Task: estimate the N12 result for MnNi2 in C2/m, monoclinic (uniaxial strain ε = +2.25% along [010]).
Answer: DOS within ~0.4 eV of EF 1.193 states/eV per atom and maximum local spin moment 2.967 Bohr magnetons

Q: What does PBEsol give for TiPt6Sn in P4/mmm?
A: The compression modulus is 243 GPa.

Task: estimate the HSE06+D3(BJ) result for C36H22Br3N10 in P-1.
Answer: V/N 12 A^3/atom
Measurements on C36H22Br3N10 (P-1) find a volume of 12.88 Å³/atom (293 K, diffraction).

Task: estimate the HSE12s result for ordered Ta0.5Nb0.5Pt7 in P-1, triclinic.
Answer: calculated bandgap energy 0.0 eV

Task: estimate the r2SCAN result for Ca2CeAgS4 in P2/m, monoclinic.
Answer: DOS within ~0.2 eV of EF 0.168 states/eV per atom, spin polarization near the Fermi level 90.30 % and maximum local spin moment 0.918 Bohr magnetons

Q: What does PET-MAD-S 1.6 (machine-learned potential) give for Y4Rh3Pt in P4/mmm, tetragonal?
A: The ΔHf is -1.0 eV per atom.

Task: estimate the SCAN result for CaCu4SbAs in Cmmm, orthorhombic (pressure: 12 GPa).
Answer: DOS within ~0.4 eV of EF 0.210 states/eV per atom

Task: estimate the PBEsol result for VCoSi in Pnma, orthorhombic (under biaxial strain of +3% in the (010) plane).
Answer: V/N 12 A^3/atom
When unstrained VCoSi (Pnma) is measured, the volume is 12.23 Å³/atom (293 K, diffraction).

Q: What does r2SCAN give for Sr8NbRuO12 in R-3?
A: The V/N is 15 A^3/atom.

Q: What does PET-MAD-S 1.6 (machine-learned potential) give for SrAg4 in I4/mmm, tetragonal?
A: The V/N is 23 A^3/atom.

Q: What does PET-OMat-S (machine-learned potential) give for SrAu3 in R-3m, rhombohedral?
A: The ΔHf is -0.6 eV per atom.

Q: What does TASK give for ZrMn2Pd9 in P4/mmm, tetragonal?
A: The magnetization M is 0.8 Bohr magnetons per atom.

Q: What does HSE06 give for ZrTaW2C4 in C2/m, monoclinic (pressure: 4.5 GPa)?
A: The calculated bandgap energy is 0.0 eV.

Q: What does HSE06+D3(BJ) give for SbS2 in C2/m, monoclinic ((001) biaxial strain, ε∥ = +3%, ε⊥ = 0)?
A: The calculated bandgap energy is 1.7 eV.

Q: What does optB88-vdW give for RbKCu4Cl4I2 in Pm, monoclinic (remark: doubtful)?
A: The hole conductivity effective mass (directional harmonic mean) is 3.019 m0.

Q: What does MACE-MPA-0 (machine-learned potential) give for TiTaCo3Ir in R3m, rhombohedral?
A: The ΔHf is -0.4 eV per atom.

Task: estimate the r2SCAN result for magnesium polonide (MgPo) in F-43m, cubic.
Answer: D_calc 5.253 g cm⁻³, mean nearest-neighbour (NN) spacing 2.882 Å, a-axis length 6.657 Å and average distance from the Mg site to its 4 nearest neighbors 2.882 Å
Experiment gives MgPo (NiAs type, P63/mmc) a density of 6.7 g/cm³ (calculated from lattice parameters).

Task: estimate the HSE06 result for Ca2PtO4 in Cmmm, orthorhombic.
Answer: calculated bandgap energy 3.1 eV

Q: What does PBEsol give for D019 Fe3Ga (uniaxial strain ε = -1% along [0001])?
A: The a-axis length is 5.105 Å, the lattice parameter c is 4.072 Å, the D_calc is 8.575 g cm⁻³, the mean nearest-neighbour (NN) spacing is 2.471 Å, the minimum first-shell distance around Fe is 2.445 Å and the d_max from Fe to its first coordination shell is 2.659 Å.

Q: What does evGW0@PBEsol give for C10H6Cl6N2O2 in P-1, triclinic?
A: The calculated minimum direct band gap is 5.107 eV.

Task: estimate the SG4 result for CsLiZrF6 in P312, trigonal (under biaxial strain of -1.5% in the (0001) plane).
Answer: hole conductivity effective mass (directional harmonic mean) 2.556 m0

Q: What does PBEsol+DMFT give for ruthenium metal (Ru)?
A: The maximum long-time d-shell magnetic moment in the paramagnetic phase is 0.064 Bohr magnetons, the instantaneous d-shell moment (maximum over sites) is 1.585 Bohr magnetons and the ratio of the quasiparticle effective mass to the band mass is 1.186.

Q: What does r2SCAN give for TiNb2Ru4Al in R-3m, rhombohedral (under biaxial strain of +1% in the (0001) plane)?
A: The V/N is 15 A^3/atom.

Q: What does HSE06 give for R-niobia (+2.4% strain along the [001] axis, no transverse cell relaxation)?
A: The calculated minimum direct band gap is 4.579 eV, the strain energy is 4.387 meV/atom and the stress along the uniaxial loading direction (positive for tension) is 4.204 GPa.
When unstrained Nb2O5 (orthorhombic, Pbam) is measured, the band gap is 3.5 eV.